[PBE] Ba2ScTaO6 [P4/mmm, #123] (remark: doubtful): mean electronic relative permittivity = 5.066, long-wavelength refractive index (mean over directions) = 2.251
[LDA] β-Si3N4 [P63/m], started as P63/m: mean electronic relative permittivity = 4.309; vs experiment: electronic permittivity = 4
[PBE+D3(BJ)] WSSe [Pm, #6], (001) in-plane biaxial strain of -3.6% (remark: doubtful): mean electronic relative permittivity = 12.57, long-wavelength refractive index (mean over directions) = 3.545
[PBEsol] AlIn3P4 [P-43m, #215] (remark: doubtful): mean electronic relative permittivity = 10.32, long-wavelength refractive index (mean over directions) = 3.213
[LDA] LiNbO2 [P63/mmc]: mean electronic relative permittivity = 8.609, long-wavelength refractive index (mean over directions) = 2.934
[PBEsol] rock-salt CsCl [Fm-3m, #225]: mean electronic relative permittivity = 2.505; vs experiment: CsCl (Pm-3m): electronic permittivity = 2.6
[PBEsol] CsCl-type RbBr [Pm-3m]: mean electronic relative permittivity = 2.999, long-wavelength refractive index (mean over directions) = 1.732, birefringence (extraordinary less ordinary index) = 0.000; vs experiment: RbBr (Fm-3m): refractive index = 1.553 (powder, at 589 nm, grain immersion in white light); RbBr (rock-salt, Fm-3m): electronic permittivity = 2.33 (square of optical refractive index)
[PBEsol] InAl3P2As2 [P3m1, #156], lattice fixed to that of GaAl3P2As2 (remark: doubtful): mean electronic relative permittivity = 9.520, long-wavelength refractive index (mean over directions) = 3.086
[PBEsol] BaCaMg4As4 [P2/m, #10], (001) in-plane biaxial strain of -2.4% (remark: doubtful): mean electronic relative permittivity = 9.455, long-wavelength refractive index (mean over directions) = 3.075
[PBE] ZnTe [F-43m, #216], (001) in-plane biaxial strain of -0.75% (remark: doubtful): mean electronic relative permittivity = 9.186; vs experiment: unstrained ZnTe (cubic, F-43m): electronic permittivity = 7.3 (300 K)
[PBEsol] TlCl [Fm-3m], +1.5% uniaxial strain along [001]: mean electronic relative permittivity = 4.170; vs experiment: unstrained TlCl (CsCl type, Pm-3m): electronic permittivity = 5.1 (infrared reflectivity oscillator fit)
[PBEsol] ZrTiCo2Bi2 [P-4m2, #115] (remark: doubtful): mean electronic relative permittivity = 21.36, long-wavelength refractive index (mean over directions) = 4.622
[PBE+D3(BJ)] WSeTe [P-6m2, #187], (0001) in-plane biaxial strain of -1.5% (remark: doubtful): mean electronic relative permittivity = 15.91, long-wavelength refractive index (mean over directions) = 3.988
[PBE] tetragonal BaTiO3 [P4mm, #99]: mean electronic relative permittivity = 6.093, long-wavelength refractive index (mean over directions) = 2.468, birefringence (extraordinary less ordinary index) = -0.156; vs experiment: electronic permittivity = 5.3 (tetragonal perovskite, single crystal, ellipsometry), refractive index = 2.4 (average), size of the birefringence = 0.055 (tetragonal, single crystal, at 589 nm, 298 K, optically negative, nc < na)
[PBE] rutile TiO2, -1.6% axial strain in the [001] direction: mean electronic relative permittivity = 7.806, long-wavelength refractive index (mean over directions) = 2.794; vs experiment: unstrained TiO2 (rutile, P42/mnm): electronic permittivity = 7.37 (weighted mean over directions), refractive index = 2.616 (at 589 nm, lower of two principal indices)
[PBEsol] SrTiO3 [P4mm, #99]: mean electronic relative permittivity = 6.266, long-wavelength refractive index (mean over directions) = 2.503; vs experiment: SrTiO3 (cubic, Pm-3m): refractive index = 2.41 (mean index); SrTiO3 (perovskite, Pm-3m): electronic permittivity = 5.2
[PBEsol] cubic BaZrO3 [Pm-3m, #221], -0.8% axial strain in the [111] direction: mean electronic relative permittivity = 4.918; vs experiment: unstrained BaZrO3 (Pm-3m): electronic permittivity = 4
[PBEsol] Li2CdZnP2 [R3m, #160], (0001) in-plane biaxial strain of -1% (remark: doubtful): mean electronic relative permittivity = 10.49, long-wavelength refractive index (mean over directions) = 3.239
[LDA] KRbSn2O3 [R-3m, #166], (0001) in-plane biaxial strain of -0.8% (remark: doubtful): mean electronic relative permittivity = 6.021
[PBE+D3(BJ)] Janus SnSSe (remark: doubtful): mean electronic relative permittivity = 10.22
[PBE] wurtzite AlSb, (0001) in-plane biaxial strain of +2.4% (remark: doubtful): mean electronic relative permittivity = 12.34, long-wavelength refractive index (mean over directions) = 3.513; vs experiment: unstrained AlSb (cubic, F-43m): electronic permittivity = 10.2, refractive index = 3.2 (at 5000 nm)
[r2SCAN] Al3As2Sb [P3m1, #156] (remark: doubtful): mean electronic relative permittivity = 9.014, long-wavelength refractive index (mean over directions) = 3.002
[PBEsol] BeZnSeTe [P3m1, #156] (remark: doubtful): mean electronic relative permittivity = 7.559, long-wavelength refractive index (mean over directions) = 2.749
[PBE] InSc3N4 [Pmm2, #25] (remark: doubtful): mean electronic relative permittivity = 7.452, long-wavelength refractive index (mean over directions) = 2.730
[PBEsol] GaAl4Sb5 [Imm2, #44], (100) in-plane biaxial strain of +1.5% (remark: doubtful): mean electronic relative permittivity = 13.52, long-wavelength refractive index (mean over directions) = 3.677
[PBEsol] CsAuTe [Pmma, #51], (001) in-plane biaxial strain of -1.2% (remark: doubtful): mean electronic relative permittivity = 6.938, long-wavelength refractive index (mean over directions) = 2.634
[PBEsol] GaAl3As4 [Amm2] (remark: doubtful: the k-mesh, or the interpolation on it, may be too coarse): mean electronic relative permittivity = 10.49
[PBE] InGaP2 [Pmn21, #31], (001) in-plane biaxial strain of -1.5% (remark: doubtful): mean electronic relative permittivity = 11.05, long-wavelength refractive index (mean over directions) = 3.325